Calculated properties

According to r2SCAN, Li₂MgO₄Zr (space group #119) has an atomic volume of 9.9 Å³ per atom.
According to PBEsol, CScTc₃ (space group #221) has a ΔHf of -0.09 eV atom⁻¹.
According to DD-r2SCANH with spin-orbit coupling, C₄HgN₄S₄Zn (space group #82) has an energy by which the lowest direct gap exceeds the band gap with the DD-r2SCANH functional of 0.32 eV.
At the r2SCAN level, ReSi₂W₂ (space group #139) shows a ΔHf of -0.13 eV atom⁻¹.
According to r2SCAN+rVV10, La₂PbSe₄ (space group #122) has a static dielectric constant ε0 of 43.5.
According to r2SCAN, Ba₂Cu₂Se (space group #166) has a net magnetic moment μ of 0.00 Bohr magnetons per atom.
At the r2SCAN+rVV10 level, CdCl₃In (space group #160) shows an atomic volume of 27.7 Å³ per atom.
According to evGW0 from r2SCAN, GeLi₂O₄Sr (space group #121) has a minimum direct band gap (evGW0) of 7.58 eV.
According to r2SCAN+rVV10, I₂NaSbSr (space group #129) has an atomic volume of 33.4 Å³ per atom.
According to anisotropic Eliashberg theory in r2SCAN, CuHPd (space group #123) has an anisotropic Migdal–Eliashberg critical temperature Tc calculated with r²SCAN of 2.2 K.
At the r2SCAN level, Na₃O₄P (space group #161) shows an atomic volume of 12.6 Å³ per atom.
According to PBEsol, Reuss's bound at 300 K, C₈DyLa₃ (space group #123) has a BR (300 K, PBEsol) of 97.9 GPa.
At the LAK level, IrPS (space group #31) shows a calculated minimum direct gap minus fundamental gap with the LAK functional of 0.57 eV.
According to r2SCAN, AlNaS₄Si (space group #23) has a calculated band gap Eg of 3.75 eV.
According to r2SCAN with independent particles and HSE06's gap, at 589 nm, Ba₂OTe (space group #129) has a refractive-index anisotropy Δn at 589 nm (when below the direct energy gap) of 0.089 and an index of refraction at λ = 589 nm (if hν is below the direct bandgap) of 2.32.
According to an optimally tuned hybrid (PBE-based, with a spin-orbit correction), AuH₂KS₂ (space group #5) has a calculated Eg^dir − Eg (optimally tuned hybrid) of 0.00 eV.
According to r2SCAN, CuSbTe (space group Cmcm) has an integrated solar absorptance A_sol of an optically flat surface of 42 %, a LSPR quality factor −ε′/ε″ (λ = 633 nm) of 0.05, a R(633 nm) of 52 % and a visible light transmittance of a film 10 nm thick of 53 %.
At the r2SCAN+rVV10 level, Br₂KMnO (space group #127) shows a density ρ of 4.18 g/cm³, an energy relative to competing phases of 208 meV per atom and a cohesive energy of the solid of 3.62 eV atom⁻¹.
According to DD-r2SCANH with spin-orbit coupling, LiNbO3-type O₃SnZn has an energy by which the lowest direct gap exceeds the band gap with the DD-r2SCANH functional of 0.00 eV.
According to r2SCAN, allabogdanite (Fe₂P) has a calculated band gap Eg of 0.00 eV. Experiment gives Fe2P (P-62m) a band gap of 0 eV (metallic, no gap).
According to r2SCAN, Bi₂KO₆Sb (space group #146) has a max. k_t² of 37.6 %, a maximum longitudinal piezoelectric strain coefficient d of 32.7 pC/N, a maximum longitudinal piezoelectric stress coefficient of 2.15 C/m2, a highest longitudinal piezoelectric g coefficient of 167.4 mV m/N, a hydrostatic piezoelectric coefficient dh of 35.9 pC/N and a highest shear piezoelectric constant d of any crystal cut of 28.3 pC/N.
At the r2SCAN level, YCuTe2 (space group P3m1) shows a hydrostatic piezoelectric coefficient dh of 2.8 pC/N, a lowest eigenvalue of the piezoelectric strain tensor d_3jk (field along polar axis 3) of -0.1 pC/N, a maximum shear-mode piezoelectric charge coefficient of 8.2 pC/N and a largest squared coupling factor of the thickness-shear mode of 1.0 %.
According to r2SCAN+rVV10, SrCuN (space group Cmcm) has a net magnetic moment μ of 0.00 Bohr magnetons per atom.
At the r2SCAN level, IrPTh (space group #109) shows a density ρ of 12.57 g/cm³, an energy relative to competing phases of -78 meV per atom, a cohesive energy of the solid of 6.89 eV atom⁻¹ and a DOS at EF of 0.53 per eV per atom.